crystal & space group & case & measured & method & remark & volume [Å³ per atom] \\
\hline
Ni2Cu3Al3 & P4mm & - & - & MACE-MPA-0 (machine-learned potential) & - & 13 \\
TaTi3Ge4Si4 & C2 & - & - & PET-OMat-S (machine-learned potential) & - & 15 \\
CrFeAs2 & P-3m1 & - & - & MACE-MPA-0 (machine-learned potential) & doubtful: it relaxed to a cell whose proportions differ from the given one's by over 8% & 15 \\
SiGe & P-6m2 & - & - & Tersoff (force field) & - & 21 \\
PbSn4S5 & I4/mmm & - & - & PET-OMAD-S (machine-learned potential) & - & 24 \\
Ba2SrCaTi4O12 & I4/mmm & +2% biaxial strain in the (110) plane & - & PET-OMat-S (machine-learned potential) & - & 13 \\
SnSi5 & P3m1 & biaxial ε∥ = +1.2%, (0001) plane & - & PET-OMAD-S (machine-learned potential) & - & 23 \\
PbCdSTe & P4/mmm & under 1 GPa pressure & - & PBEsol & - & 26 \\
beta-Ta & P42/mnm & -3% uniaxial strain along [001] & unstrained Ta (P-421m): volume 18.44 Å³/atom (295 K, diffraction) & spline MEAM (force field) & - & 18 \\
Pb3F5I & Cmc21 & under 4.5 GPa pressure & - & LDA & - & 17 \\
YHfRu2 & P4/mmm & - & - & MACE-MPA-0 (machine-learned potential) & - & 18 \\
Cs2Sn2Cl5Br & Cmmm & - & - & PET-OMAD-S (machine-learned potential) & - & 34 \\
SnSi11 & C222 & biaxial ε∥ = +1.6%, (001) plane & - & GFN1-xTB (tight binding) & - & 18 \\
Mg4PbSiO8 & F-43m & - & - & PET-OMat-S (machine-learned potential) & - & 11 \\
vacancy-ordered double perovskite cesium hexabromostannate & Fm-3m & - & - & PET-OMat-S (machine-learned potential) & - & 40 \\
Zn4SnS6 & Cc & - & - & PBEsol & - & 21 \\